compound & space group & case & theory & cell volume per atom [Å^3/atom] & measured \\
\hline
Ga$_5$AlP$_3$As$_3$ & P3m1 & - & r2SCAN meta-GGA & 21.5 & - \\
FeSi$_2$ (iron disilicide) & Fm$\bar{3}$m & (111) biaxial strain, ε = +0.5% & r2SCAN meta-GGA & 12.8 & unstrained FeSi2 (P4/mmm): volume 12.88 Å³/atom (diffraction) \\
Al2AsSb & Pmn21 & at 6 GPa & PET-OMAD-S (machine-learned potential) & 23.7 & - \\
Ca$_2$HfOS$_3$ & Immm & - & AM05 & 20.6 & - \\
KAgO$_2$ & C2/c & (001) biaxial strain, ε = +1.5% & r2SCAN meta-GGA & 20.2 & - \\
Sr$_5$MgS$_6$ & C2/m & - & PET-MAD-S 1.6 (machine-learned potential) & 25.9 & - \\
chalcopyrite copper gallium telluride & - & - & r2SCAN meta-GGA & 27.3 & - \\
Si$_2$ZrTiO$_8$ & Cmm2 & - & DFT (PBEsol) & 9.6 & - \\
YAu$_2$Ge$_2$ & I4/mmm & - & r2SCAN+rVV10 & 19.5 & - \\
MoN$_2$ (molybdenum dinitride) & P6$_3$/mmc & 2.5 GPa & WC & 9.2 & - \\
In$_4$AlP$_3$N$_2$ & Cm & - & r2SCAN meta-GGA & 20.0 & - \\
HfP$_2$ (hafnium diphosphide) & P6/mmm & - & r2SCAN meta-GGA & 16.0 & - \\
CdGaAsSe & R3m & - & PET-OMat-S+D3(BJ) (machine-learned potential) & 25.6 & - \\
ZnMoN2 & P63/mmc & - & DFT-LDA & 9.5 & - \\
ordered Ta$_{1.5}$Nb$_{0.5}$Mo & P4/mmm & - & optB88-vdW & 17.3 & - \\
BaCuO$_4$ & P$\bar{1}$ & - & LC-ωPBE & 14.1 & - \\
Zr$_6$Al$_2$GaC$_3$ & C2/m & - & PET-OMAD-S (machine-learned potential) & 16.7 & - \\
ordered Zr$_{0.5}$Ti$_{0.5}$Te$_2$ & P2/m & (100) biaxial strain, ε = -1.2% & HSE06+D3(BJ) & 25.6 & - \\
Cu2GeS3 & P31m & - & r2SCAN meta-GGA & 18.5 & - \\
Y$_2$AlSi$_2$ & Immm & - & HISS & 20.1 & volume 20.17 Å³/atom (diffraction) \\
Ni$_3$In$_2$Ge & P6/mmm & (11$\bar{2}$0) biaxial strain, ε = -2.4% & PET-MAD-S 1.6 (machine-learned potential) & 15.7 & - \\
Hf2SbAsBi2 & P4mm & - & mBEEF & 24.2 & - \\
delafossite PdCoO$_2$ & - & 7.5 GPa & DFT-LDA & 9.5 & - \\
Co$_4$AlIn$_2$Ge & Pmmm & - & PET-OMat-S (machine-learned potential) & 13.8 & - \\
Cs2PdTe2 & Immm & - & r2SCAN meta-GGA & 39.0 & - \\
GeSi5 & I-4m2 & -0.8% uniaxial strain along [001] & r2SCAN meta-GGA & 20.4 & - \\
AgAuCuSbSe$_4$ & I$\bar{4}$ & - & BEEF-vdW & 27.3 & - \\
fluorite ceria & - & under uniaxial strain of +1.5% in the [001] direction & DFT (PBEsol) & 13.2 & unstrained CeO2 (Fm-3m): volume 13.20 Å³/atom (diffraction) \\
ZrAuAl & F$\bar{4}$3m & (001) biaxial strain, ε = +2% & WC & 20.9 & - \\
Rb$_2$NbMnF$_6$ & Fm$\bar{3}$m & - & MACE-MPA-0 (machine-learned potential) & 17.4 & - \\
ordered Mg$_{0.6}$Zn$_{0.2}$Cd$_{0.2}$ & Imm2 & 1 GPa & HSEsol & 20.3 & - \\
NiAs-type titanium monoselenide & - & (11$\bar{2}$0) biaxial strain, ε = +2% & DFT-LDA & 16.5 & unstrained TiSe (P63/mmc): volume 17.06 Å³/atom (diffraction) \\